DFT results

* Pb2SeTe in R-3m, +1% biaxial strain in the (0001) plane: PBEsol0 computed smallest direct gap 1.546 eV; vs measured: unstrained PbSe0.5Te0.5 (alloy, Fm-3m): band gap = 0.3 eV (300 K, optical gap)
* orthorhombic Ga2SbAs in Pmn21, orthorhombic: r²SCAN+rVV10 computed smallest direct gap 0.375 eV; vs measured: GaAs0.5Sb0.5 (alloy, F-43m): band gap = 0.81 eV
* B2NP in Amm2: HSE06@PBE computed smallest direct gap 1.919 eV
* In2AlP2Sb in I-4m2, +0.75% biaxial strain in the (001) plane: HSE06@PBE computed smallest direct gap 0.880 eV
* Zr3SSe3Te2, ultrathin sheet: HSE06 computed smallest direct gap 0.758 eV
* LuNbO4 in P-4m2: PBE computed smallest direct gap 1.911 eV
* LuGaO3 in P63/mmc: rSCAN computed smallest direct gap 3.583 eV
* orthorhombic Ge2Si3 in Imm2, orthorhombic, under uniaxial strain of +1% in the [001] direction, other dimensions fixed: r²SCAN computed smallest direct gap 0.644 eV